Calculated properties

| Compound | Symmetry | experiment | Method | Result |
|---|---|---|---|---|
| SrCaRhH5 | P4/nmm | - | HSE06 | calculated direct gap E_g^dir 1.22 eV |
| Ac₂O₃ (actinium sesquioxide) | P3̄m1 | - | r2SCAN+rVV10 | calculated direct gap E_g^dir 4.25 eV |
| BaSF | Cmce | BaSF (C2/m): band gap = 2.7 eV (optical reflectance) | HSE06 | calculated direct gap E_g^dir 3.37 eV |
| BiCuW₂O₈ | P1̄ | smallest direct gap = 1.95 eV (triclinic, powder, UV-vis absorption) | PBE | calculated direct gap E_g^dir 1.35 eV |
| Li₂MoO₄ (lithium orthomolybdate) | P1̄ | - | PBEsol | calculated direct gap E_g^dir 4.24 eV |
| AgHgSCl | Pmma | - | HSE06 | calculated direct gap E_g^dir 2.68 eV |
| LiScPdSn | F4̄3m | - | PBE | calculated direct gap E_g^dir 0.92 eV |
| TlLaOSe | P-3m1 | - | r2SCAN | calculated direct gap E_g^dir 2.73 eV |
| Cs₂AuCl₄ | Cmmm | - | HSE06 | calculated direct gap E_g^dir 0.99 eV |
| K2HfTe3 | Cmc21 | - | PBE | calculated direct gap E_g^dir 1.24 eV |
| ScTaO₄ (scandium orthotantalate) | F4̄3m | - | HSE06 | calculated direct gap E_g^dir 6.30 eV; mass per unit volume 2.84 g/cm³; E_compound − E_competing phases 180 meV per atom |
| TaNI2 | Imm2 | - | HSE06 | calculated direct gap E_g^dir 0.92 eV |